Computed values

We ran PBE on Ni2GeSi (space group P21/m, monoclinic) and found that its D(E) averaged from about 0.2 eV below to about 0.2 eV above E_F is 0.291 states/eV per atom. We ran PET-OMat-S (machine-learned potential) on GaAlAsSb (space group P3m1, trigonal) (under biaxial strain of +0.8% in the (0001) plane) and found that its min. optical phonon freq. at Γ (imag. as negative) is 56.05 cm-1. We ran PET-OMAD-S (machine-learned potential) on rock-salt WN and found that its energy relative to the I4/mmm phase is 401.0 meV per atom. When Al3AsSb2 (space group Imm2, orthorhombic) (under biaxial strain of -3% in the (001) plane) is calculated with PBE, the cell volume per atom is 26.9 Å³/atom. We ran PBEsol on Nb3AlC2 (space group P63/mmc) (+2% biaxial strain in the (0001) plane) and found that its computed band gap is 0.00 eV. We ran rev-vdW-DF2 on Ta2W2Se5Te3 (space group P3m1) (+1.5% biaxial strain in the (0001) plane) and found that its strain energy E_s is 5.568 meV per atom and its mean in-plane stress (negative in compression) is 2.585 GPa. When SrPtAs (space group P63/mmc, hexagonal) (uniaxial strain ε = -3.6% along [1-100]) is calculated with PET-OMat-S (machine-learned potential), the cell volume per atom is 24.0 Å³/atom. When MgZnCu (space group Imma, orthorhombic) (uniaxial strain ε = +3.6% along [100]) is calculated with LDA, the cell volume per atom is 14.3 Å³/atom. We ran PBE on CdHgSeTe (space group R3m) (+3% biaxial strain in the (0001) plane) and found that its min. optical phonon freq. at Γ (imag. as negative) is 25.41 cm-1. We ran PBEsol on beta-Si3N4 (under biaxial strain of +1.2% in the (0001) plane) and found that its strain energy E_s is 4.989 meV per atom and its mean in-plane stress (negative in compression) is 6.464 GPa. Measurements on unstrained BAs (zinc blende, F-43m) find a smallest direct gap of 4.12 eV (300 K, spectroscopic ellipsometry). We ran r2SCAN on BAs (space group P63/mmc, hexagonal) (under biaxial strain of -1% in the (0001) plane) (remark: doubtful: the gap is so narrow that the bands may be crossed or inverted) and found that its computed lowest direct band-gap energy E_dir is 0.188 eV. We ran PBEsol on Ir2PtNiGe4 (space group Pm, monoclinic) and found that its average distance from the Ge site to its 8 nearest neighbors is 2.622 Å.